First-principles data

GGA-PBEsol predicts that monoclinic Ga$_{3}$PAs$_{2}$ (Cm) has a formation energy of -0.34 eV/atom.
MACE-MPA-0+D3(BJ) (machine-learned potential) gives trigonal Ba$_{2}$SrTi$_{3}$O$_{9}$ (P3m1) (uniaxially strained by +2% along [1$\bar{1}$00], zero transverse strain) an energy relative to the unstrained cell of 4.080 meV/atom and a uniaxial stress, positive in tension of 4.929 GPa.
r²SCAN gives rhombohedral YSc$_{2}$InN$_{4}$ (R3m) (biaxially strained by +0.75% in the (0001) plane) (remark: doubtful) a hole mass (harmonic mean over directions) of 0.574 m_e.
GGA-PBE predicts that tetragonal TiNiCuAl (P4mm) (biaxially strained by -1.2% in the (001) plane) has a volume of 13.3 Å³/atom.
PBE+U gives Nd2Mn3Sb3O14 (C2/m) a lattice constant a of 12.46 Å, a lattice constant b of 7.446 Å, a lattice constant c of 7.355 Å and a β of the conventional cell of 124.2 °.
PBE+U gives CsSc2CrF10 (Pmma) a volume of 15.0 Å³/atom.
MACE-MPA-0+D3(BJ) (machine-learned potential) gives monoclinic YLuSi$_{2}$O$_{7}$ (C2) (+1% strain applied along the [001] axis) a volume of 12.9 Å³/atom.
GFN1-xTB (tight binding) gives R8 Ge (R-3) a volume of 22.4 Å³/atom. In the lab, Ge (Fd-3m) shows a volume of 22.63 Å³/atom (298 K, diffraction).